DFT results

HSEsol run on Zn3WS6 [Fm-3m] finished: calculated band gap Eg = 0.00 eV
PET-OMat-S+D3(BJ) (machine-learned potential) run on HfZrS4 [C2/m] finished: V/N = 21.7 A^3/atom
PET-OMAD-S (machine-learned potential) run on GaVC2 [Cm] finished: shear modulus (VRH average) = 58.25 GPa, E_VRH = 156.8 GPa, Poisson's ratio (Voigt–Reuss–Hill average) = 0.346, speed of sound (longitudinal, polycrystalline) = 6.986 km s⁻¹, vt (polycrystal) = 3.390 km s⁻¹, Debye temperature derived from elastic moduli = 497.5 K
PBE+D3(BJ) run on W3MoSe4Te3S [Pm] (remark: doubtful) finished: effective mass of electrons = 0.46 mₑ
GW (G0W0@PBEsol) run on wurtzite gallium nitride finished: calculated band gap Eg = 3.16 eV; vs observed: band gap 3.39 eV (2H, 300 K)
GGA-PBEsol run on CoPd [Pmm2], spins ferromagnetic finished: length of lattice vector a = 2.640 Å, b lattice parameter = 4.241 Å, c-axis lattice parameter = 9.063 Å, density = 10.82 g/cm3, average nearest-neighbor distance = 2.553 Å
MS2 run on Pb2SSe [Pmm2] (remark: doubtful: it includes the strain energy of another functional's geometry) finished: enthalpy of formation = -0.51 eV atom⁻¹
HSE06@PBE run on Zn4SnSiO8 [I-4], under biaxial strain of -1.5% in the (110) plane finished: calculated band gap Eg = 3.63 eV
LDA run on MoOs2Al [Fm-3m] finished: average DOS within approximately ±0.2 eV of the Fermi level = 0.583 states/eV per atom, ⟨vF⟩ = 3.699 10⁵ m/s, shear modulus (VRH average) = 124.2 GPa, E_VRH = 328.8 GPa, C11 = 439.7 GPa, C12 = 246.5 GPa
GGA-PBEsol run on platinum monogermanide [F-43m] (remark: doubtful: it includes the strain energy of another functional's geometry) finished: enthalpy of formation = -0.11 eV atom⁻¹; vs observed: PtGe (Pnma): formation enthalpy -91 kJ/mol (by direct synthesis calorimetry)
PET-OMat-S (machine-learned potential) run on Mg6AuCu [P4/mmm] (remark: without LO-TO splitting) finished: ω_max(Γ) = 298 1/cm
GGA-PBE run on molybdenum trioxide, 2D sheet, +1.5% in-plane biaxial strain finished: electron affinity χ = 6.48 eV
PET-OMat-S+D3(BJ) (machine-learned potential) run on In4Te2SeS [P3m1] finished: bulk modulus K = 27 GPa
HSE06@PBE run on InS, sheet, -0.75% uniaxial strain in its plane, at right angles to a shortest lattice vector finished: ionization potential = 6.87 eV
PBE+D3(BJ) run on AuInI4 [C2/m], at 3 GPa finished: length of lattice vector a = 13.01 Å, b lattice parameter = 4.124 Å, c-axis lattice parameter = 7.067 Å, density = 7.295 g/cm3, average nearest-neighbor distance = 2.907 Å, shortest I–X distance (X in the first shell) = 2.893 Å
PBE+D3 run on MgZnPF [P-6m2] finished: effective mass of electrons = 0.28 mₑ
PBE0 run on P-copper tungsten sulfide, (001)-plane biaxial strain: +3%, cell clamped out of plane finished: calculated minimum direct energy gap = 3.324 eV
GGA-PBE run on Hf3ZrO8 [Amm2] finished: density = 9.239 g/cm3, average nearest-neighbor distance = 2.066 Å
PET-OMat-S (machine-learned potential) run on Cu3Au-type SnPt3 (remark: without LO-TO splitting) finished: ω_max(Γ) = 166 1/cm
MACE-MPA-0 (machine-learned potential) run on InAl3O6 [R3], under biaxial strain of +1.6% in the (0001) plane finished: E_strained − E_unstrained = 7.173 meV per atom, ⟨σ∥⟩ (tension positive) = 7.156 GPa
GGA-PBEsol run on TiSn3S4Te4 [C2/m], [100]–[010] shear strain: +3.6% finished: calculated band gap Eg = 0.00 eV
r²SCAN run on iron antimonate [Cmmm], +2.4% [010] uniaxial strain, lateral dimensions fixed finished: total magnetic moment per atom = 0.00 μ_B/atom
GGA-PBE run on La2V2O9 [C2/m], on the lattice of La2Ta2O9 finished: average DOS within approximately ±0.4 eV of the Fermi level = 0.164 states/eV per atom
optB88-vdW run on cubic strontium titanate, uniaxial strain ε = +0.75% along [111] finished: V/N = 12.2 A^3/atom; vs observed: unstrained SrTiO3 (Pm-3m): volume 11.91 Å³/atom (diffraction)
SevenNet-0 (machine-learned potential) run on Ga3InO6 [Cm] finished: V/N = 11.8 A^3/atom
WC run on IrCu5 [R-3m] finished: average DOS within approximately ±0.2 eV of the Fermi level = 0.627 states/eV per atom
MACE-MPA-0 (machine-learned potential) run on Cu3O2Se [P-6m2] finished: V/N = 13.7 A^3/atom
rev-vdW-DF2 run on AgBiNF [P3m1] finished: enthalpy of formation = -0.23 eV atom⁻¹
PET-MAD-S 1.6 (machine-learned potential) run on NbAl5 [P6322] (remark: without LO-TO splitting) finished: ω_max(Γ) = 361 1/cm
GGA-PBE run on Pd6SiGe2 [P3], under biaxial strain of +0.8% in the (0001) plane finished: calculated band gap Eg = 0.00 eV
GGA-PBE run on Sn4S7Se [R3m], uniaxial strain ε = -1% along [0001] finished: effective mass of electrons = 0.43 mₑ
r²SCAN run on gallium selenide, 2D sheet finished: average two-dimensional elastic modulus E2D = 77.38 N/m